We ran LDA on In2O3 (P63/mmc) and found that its volume is 13.0 Å3/atom. In the lab, In2O3 (R-3c) shows a volume of 12.61 Å³/atom (diffraction).
We ran r2SCAN on Cu₃Al₅ intermetallic (#42) and found that its ρ is 4.843 g/cm³, its average nearest-neighbor distance is 2.613 Å, its a-axis length is 5.420 Å, its length of lattice vector b is 7.505 Å, its unit-cell parameter c is 10.98 Å and its mean bond length between the Cu site and its 12 nearest neighbours is 2.682 Å.
When silver indium telluride (AgInTe₂) (#156) is calculated with PBEsol (remark: doubtful), the Fermi-surface average of vF is 2.973 10⁵ m/s.
When ordered CuGa₂AsSe₁.₅S₀.₅ (#5) is calculated with MVS, the electron effective mass is 0.16 m₀.
When the yttrium sulfide Y₂S (#186) is calculated with rMS-RPBEl, the N(E) within ~0.2 eV of EF is 0.829 states/eV per atom.
When ordered Sr₀.₇₅Ca₀.₂₅S (#221) is calculated with SG4, the static dielectric constant ε0 is 12.8.
When WVSiGe3 (Cm) is calculated with HSE06, the N(E) within ~0.2 eV of EF is 0.288 states/eV per atom.
We ran HSE06 on Zr₄CoAg intermetallic (#123) and found that its theoretical VBM–CBM gap is 0.00 eV.
We ran MACE-MPA-0 (machine-learned potential) on LaPtZn2 (R3m) and found that its bulk modulus is 67 GPa.
When K2PdSe2 (Immm) is calculated with GW (G0W0 from r2SCAN), the theoretical VBM–CBM gap is 2.09 eV.
We ran PBEsol on Ca₂Au₃Ga intermetallic (#25) and found that its ρ is 9.591 g/cm³, its average nearest-neighbor distance is 2.759 Å, its a-axis length is 3.512 Å, its length of lattice vector b is 4.558 Å, its unit-cell parameter c is 8.011 Å and its mean bond length between the Ca site and its 12 nearest neighbours is 3.185 Å.
We ran M08-SO on the scandium tin sulfide Sc₂SnS₄ (#166) (lattice parameters set to Sc₂GeS₄ values) (remark: doubtful: the k-points may have missed a band edge, or a crossing of bands) and found that its theoretical min. direct gap is 2.148 eV.
When PbCdSe2 (P4/nmm) is calculated with HSE06, the volume is 26.5 Å3/atom.
When Cu₂SiTe₃ (#36) is calculated with MGGAC, the electron effective mass is 0.36 m₀.
When the gold aluminum telluride AuAlTe₂ (#122) (lattice parameters set to AuGaTe₂ values) is calculated with PBEsol (remark: without LO-TO splitting), the maximum zone-center phonon frequency (no LO-TO splitting) is 307 cm-1.
When YHfN (P-6m2) is calculated with HSE06, the second-order elastic constant C33 is 237.3 GPa, the second-order elastic constant C44 is 61.36 GPa, the polycrystalline Poisson's ratio ν (Hill average) is 0.222, the longitudinal wave velocity of the polycrystalline aggregate is 5.127 km/s, the isotropic aggregate VS is 3.064 km/s and the ΘD (elastic) is 388.4 K.
When WMo2Cr (F-43m) (-2.25% biaxial strain in the (001) plane) is calculated with MACE-MPA-0 (machine-learned potential) (remark: without LO-TO splitting), the maximum zone-center phonon frequency (no LO-TO splitting) is 279 cm-1.
When ordered HgSe₀.₅S₀.₅ (#12) is calculated with r2SCAN (remark: without LO-TO splitting), the maximum zone-center phonon frequency (no LO-TO splitting) is 317 cm-1.
When the platinum copper boride Pt₂CuB (#74) is calculated with PBEsol, the enthalpy of formation is -0.06 eV atom⁻¹.
We ran SevenNet-0 (machine-learned potential) on ordered Mg₀.₅Cd₀.₅HOF (#6) and found that its enthalpy of formation is -1.97 eV atom⁻¹.
When NbS (P-6m2) is calculated with vdW-DF-cx, the volume is 15.4 Å3/atom. As measured, it has a volume of 15.55 Å³/atom (diffraction).
When Mo2RhPt (Pmmm) is calculated with PBEsol, the isotropic aggregate VS is 3.441 km/s and the ΘD (elastic) is 466.6 K.
When Ga₂NAs (#26) is calculated with MACE-MPA-0 (machine-learned potential), the volume is 17.2 Å3/atom.
We ran r2SCAN on Cu₃AsTe₄ (#121) (under uniaxial strain of +1% in the [100] direction) (remark: without LO-TO splitting) and found that its maximum zone-center phonon frequency (no LO-TO splitting) is 192 cm-1.
When BaBiO₂Br (#107) (lattice parameters set to BaBiO₂I values) is calculated with evGW0@r2SCAN, the theoretical VBM–CBM gap is 2.90 eV.
We ran PBEsol on Hg4ZnSe2Te3 (Imm2) and found that its lowest optical-branch frequency at the BZ center (negative for an imaginary mode) is 14.56 cm-1.
When BaSrTe2 (P4/mmm) is calculated with HSE06, the theoretical VBM–CBM gap is 2.40 eV.
We ran LDA on ordered Rb₀.₆Na₀.₂Li₀.₂I (#44) (remark: doubtful: it includes the strain energy of another functional's geometry) and found that its E_mix (ref. Rb₃Li₂I₅ and Rb₃Na₂I₅, both Immm) is 5.949 meV/atom.
When orthorhombic SiS2 (Ibam) is calculated with HSE06+BSE, the binding energy Eb of the lowest-energy direct exciton is 0.979 eV and the n at 589 nm including e–h interaction is 2.227.
We ran PBEsol on ordered In₀.₂₅Ga₀.₇₅P₀.₅As₀.₅ (#160) (remark: without LO-TO splitting) and found that its maximum zone-center phonon frequency (no LO-TO splitting) is 356 cm-1.
We ran r2SCAN on the lithium rhodium antimonide Li₂RhSb (#216) and found that its electronic mean free path at T = 300 K is 6.263 nm.
When Sr₄CoAu intermetallic (#123) is calculated with rev-vdW-DF2, the theoretical VBM–CBM gap is 0.00 eV.